First-principles data

As measured, Nb3Br8 (R-3m) has an optical gap of 0.37 eV (layer-dimerized low-temperature phase, single crystal, FTIR transmission spectroscopy).
Q: What does RPBE//rev-vdW-DF2 give for beta-Nb3Br8 (remark: open d shells are described poorly without a U; on a k-mesh that can miss the band edges)?
A: The calculated band gap is 0.30 eV.

Task: estimate the a mean-field microkinetic model on RPBE//rev-vdW-DF2 (worse than guessing on published processes) result for thermal ALD of CoSi on Co/Si-terminated CoSi(100) using CoCl2(tmeda) followed by SiH2Cl2 (doses: 10 Pa for 2 s then 100 Pa for 10 s, with 5 s purges, tmeda: tetramethylethylenediamine) (remark: this model missed its lab check; growth from the precursor alone may be false; the precursor already loosens a ligand as it lands; the model has no sink for the precursor's carbon, so any that stays limits growth; some by-products' volatility is assumed; self-limited growth, off the film's composition).
Answer: net growth per cycle of cobalt at a deposition temperature of 100 °C 5.7 atoms/nm² and net growth per cycle of silicon at a deposition temperature of 100 °C 11 atoms/nm²

Task: estimate the B3LYP-D4/C-PCM result for the aqueous cleavage of the Hf-O bond of Hf(OH)3-OHf(OH)3 (a cluster model of HfO2) by acid hydrolysis with H3O⁺ (1 further explicit water, etchant at 1 mol/L, hydrolysis) (remark: this method missed its lab check; the metal has fewer neighbors than in many solids, so may react far more easily than its film; the metal may hold too few waters; with so few waters the separated reactants lie too high, so the etchant seems too reactive; ωB97M-V's barriers on metals are below measured ones; forms with a further bridge, which can be much lower, were left out).
Answer: Gibbs free energy increase at 25 °C between the two points that define the ωB97M-V barrier 45.4 kJ/mol

Q: What does r²SCAN+SOC + Boltzmann transport with a constant relaxation time give for HfSiSe in P4/nmm, No. 129 (r2SCAN structure) (remark: the same calculation in r2SCAN missed its lab check on Hall coefficients for a constant mean free path; so anisotropic that a polycrystal's value can lie far from the mean)?
A: The ordinary R_H (B ∥ a, B → 0, 295 K) is -15.5 ×10⁻¹⁰ m³/C, the low-field ordinary Hall coefficient R_H at 295 K for B ∥ c is 3.56 ×10⁻¹⁰ m³/C and the 295 K ordinary Hall coeff. (low field, avg. over directions, − for electrons, + for holes) is -9.14 ×10⁻¹⁰ m³/C.

Q: What does r²SCAN+rVV10//rev-vdW-DF2 give for the reaction Al(CH3)I* → Al(CH3)* + I* on Al-terminated Al3Ti(110) (remark: this method puts whole depositions too far uphill)?
A: The surface reaction energy ΔE, each adsorbate in its own cell is 0.10 eV.

Task: estimate the r²SCAN ΔSCF on r²SCAN+rVV10 geometries result for a C atom (in C2H5; bonded to 3 H and C) of reacted ZnEt2 (split into C2H5Zn (on Mo) and C2H5 (on Mo)) on p(2×1)-O/Mo(110) (0.5 ML, threefold hollow) (coverage 0.89 per nm²) (remark: its lab check passed, but had no case like this; other products may be lower).
Answer: C 1s core-level binding energy relative to E_F (calibrated against one experimental peak) 284.09 eV

Task: estimate the PBEsol on HSE06 geometries result for a Ti_Zr center in monoclinic ZrO2 (charge -2, spin 1, about C1 symmetry, nucleus: O with 3 Zr at 2.12 to 2.18 Å and 1 Ti at 2.35 Å, 2.35 Å from the atom with the most spin).
Answer: ¹⁷O hyperfine coupling (A_xx + A_yy + A_zz)/3 1.15 MHz, ¹⁷O anisotropic HFCC A_aniso (A∥ = A_iso + 2A_aniso) 1.07 MHz, ¹⁷O NQCC 0.30 MHz and ∫(ρ↑ − ρ↓) dV over the atom's Voronoi cell 0.034 electrons

Task: estimate the r²SCAN on HSE06 geometries result for a V_In center in InGaZnO4 in P2/m, No. 10 (Ga and Zn ordered in rows, charge -2, spin 1/2, on the In site with 6 O at a mean 2.19 Å, about Cs symmetry, nucleus: O with 1 Zn at 2.02 Å and 2 In at 2.23 Å, with the most spin).
Answer: ¹⁷O NQCC -12.0 MHz and ∫(ρ↑ − ρ↓) dV over the atom's Voronoi cell 0.787 electrons

Q: What does r²SCAN on r²SCAN+rVV10 geometries give for a surface O atom (bonded to 4 Al; 3.5 Å below the surface's top heavy atom; O-Al 1.83 to 2.13 Å; one of 5 alike) of α-Al2O3(1-102) after hydroxylation, with 4.1 OH/nm² in terminal and 4.1 OH/nm² in bridging positions?
A: The Bader atomic charge q(O) in the electronic ground state is -1.67 e and the Bader charge on O in the core-hole state, including the charge of the hole is -0.96 e.

Task: estimate the ωB97M-V//ωB97X-D3(BJ) result for the gas-phase dissociation SiF3Cl⁺ → SiF2Cl⁺ + F (remark: not checked against measurements).
Answer: energy change on dissociation at 0 K 2.78 eV

Task: estimate the optB88-vdW//rev-vdW-DF2 result for the reaction Ru(tmm)(CO)3(g) + 11 O3(g) → Ru(s) + 4 CO2(g) + 3 CO(g) + 11 O2(g) + 3 H2O(g) (tmm: trimethylenemethane) (remark: this method missed its lab check, putting depositions too far uphill).
Answer: ΔE_elec of reaction -35.79 eV, reaction free energy ΔG(T = 200 °C, p_i = 1 bar for each gas) -41.95 eV, reaction free energy ΔG(T = 300 °C, p_i = 1 bar for each gas) -43.25 eV and reaction free energy ΔG(T = 400 °C, p_i = 1 bar for each gas) -44.51 eV

Q: What does r²SCAN+rVV10 with PBEsol's Born charges and ε∞ give for anatase TiO2:Sc,F (2 Sc replacing Ti, 2 F replacing O, 8-formula-unit cell) (lowest arrangement found, stress-free, space group C2/m, the ideal anatase cell's axes a ≤ b, single domain at 0 K and fixed strain) (remark: this method missed its lab check)?
A: The dielectric constant along b between fields of ±1 MV/cm is 41.1, the change in polarization along b on applying 1 MV/cm is 3.55 μC cm⁻² and the b-axis energy storage density (ESD) at 1 MV/cm is 1.75 J/cm³.